Computed values

Calculations on Ti6SnBi2 in P-62m with PET-OMat-S (machine-learned potential) yield a shear modulus (Hill average) of 24.71 GPa, a Young's modulus (Hill average) of 68.44 GPa, an elastic constant C11 of 134.2 GPa, an elastic constant C12 of 100.8 GPa, an elastic constant C13 of 82.66 GPa and an elastic constant C33 of 108.7 GPa.
Calculations on Co3FePt in P2_1/m, #11 (-1.5% biaxial strain parallel to (001)) with PET-OMat-S (machine-learned potential) yield a volume of 12.0 Å³ per atom.
With DFT-PBEsol, we obtain for CrN3TiV in P3m1, #156 (remark: not the ground state) an energy of formation of -1.20 eV per atom.
Calculations on Gd3Ge2Ni6 in Im-3m, #229 with PBE+U yield a net moment of 1.94 μB per atom.
Calculations on C18H10Cl2O2S2 in P-1, #2 (at a pressure of 4 GPa) with r2SCAN50 yield a theoretical smallest direct gap of 4.170 eV. In the lab, C18H10Cl2O2S2 (P-1) at ambient pressure shows an optical gap of 2.08 eV (295 K, optical spectroscopy).
With r2SCAN+D3(BJ)-ATM, we obtain for OsPd8 in I4/mmm a theoretical band gap of 0.00 eV.
With vdW-DF, we obtain for ordered ZrS1.5Se0.5 in Fmm2, #42 (at a pressure of 8 GPa) a theoretical band gap of 0.00 eV.
With SevenNet-0 (machine-learned potential), we obtain for CdGa3 in Cmmm, #65 (-1% axial strain in the [010] direction) an energy relative to the unstrained cell of 0.008 meV/atom and a uniaxial stress, positive in tension of -0.011 GPa.
With r2SCAN+rVV10, we obtain for Ag6Si in R-3m, #166 a volume of 16.7 Å³ per atom.
Calculations on Ba5OSSb2 in P4/mmm, #123 with hybrid DFT (HSE06) yield a theoretical smallest direct gap of 1.167 eV.
Calculations on LaCrO4 in I41/a with PET-OMat-S (machine-learned potential) yield a shear modulus (Hill average) of 39.34 GPa, a Young's modulus (Hill average) of 106.3 GPa, an elastic constant C11 of 180.5 GPa, an elastic constant C12 of 107.9 GPa, an elastic constant C13 of 84.64 GPa and an elastic constant C33 of 160.2 GPa.
Calculations on TaTi5 in P-62m, #189 (ε = +2.4% along [0001], all other strain components zero) with r2SCAN+SOC yield a density of states within about 0.2 eV of the Fermi level of 1.385 states/eV per atom, an energy relative to the unstrained cell of 6.870 meV/atom and a uniaxial stress, positive in tension of 5.008 GPa.